First-principles data

BiSbTe3 (space group P2/m), 2D sheet, 1-layer slab
functional: PBE+D3(BJ)
remark: doubtful
cleavage energy: 0.4 J/m2

ordered Ge0.75Si0.25 (space group R3m), aluminum substitutional on silicon (Al(Si)), on 1 of 7 sublattice sites
functional: PBEsol
remark: doubtful
substitution energy: 0.4 eV

ThCr2Si2 (space group I4/mmm), neutral interstitial chromium (Cr(i)), 25-atom supercell
functional: PBEsol
largest shift of a host atom: 1.052 Å

In2GaAlAs4 (space group R3m), neutral In vacancy (site 1 of 2), 32-atom cell, from the pure elements
functional: PBEsol
remark: doubtful
defect formation energy: 2.9 eV

SiGe (space group Pmma), (100) surface, 9.9 Å film, hydrogen-capped
functional: r2SCAN
ionization energy: 4.7 eV

rutile titanium dioxide, (1 0 0) surface, film thickness 11.5 Å
functional: PBE
ionization energy: 7.6 eV
lab value: TiO2 (P42/mnm): ionisation energy 8.2 eV ((110) face)

NaSnN (space group P6_3mc), (11-20) surface, film thickness 5.0 Å
functional: vdW-DF-C09
ionization energy: 2.7 eV

dhcp Al (space group P63/mmc), (10-10) surface, 12.4 Å film
functional: LDA
surface energy: 1.1 J/m2
lab value: Al (Fm-3m): mean surface energy 1.1 J/m² (300 K, approximate)

rutile vanadium dioxide
functional: PBE+U
net moment: 0.3 μB/atom

PtCuAl3 (space group P3m1), neutral vacancy on the platinum sublattice (V(Pt)), 30-atom supercell, elemental reference states
functional: LDA
remark: doubtful: it includes the strain energy of another functional's geometry
defect formation energy: 3.5 eV

In3GaTe2SeS (space group Cm)
functional: r2SCAN+D4
remark: doubtful: it includes the strain energy of another functional's geometry
energy of formation: -0.5 eV/atom

ordered Sn0.1875Si0.3125Ge0.5 (space group Pmm2), gallium substitutional on silicon (Ga(Si)) (site 3 of 4), on 1 of 10 sublattice sites
functional: PBE
remark: doubtful
substitution energy: -0.2 eV

HfZrSeS5 (space group Pm), sheet, 2 layers
functional: r2SCAN+rVV10
remark: doubtful
electron affinity: 5.0 eV

Ru2PtNi (space group P4mm), (1 1 0) surface, film thickness 3.8 Å
functional: r2SCAN
remark: doubtful: it includes the strain energy of another functional's geometry
surface energy: 2.6 J/m2

Ru2Rh (space group C2/c), (0 0 1) surface, film thickness 10.6 Å
functional: LDA
density of states within about 0.2 eV of the Fermi level: 1.198 states/eV per atom

wurtzite indium nitride, carbon substitutional on nitrogen (C(N)), x_C = 12.5%
functional: PBE
remark: doubtful
net spin moment of the cell: 0.273 μB
largest spin moment on one atom: 0.065 μB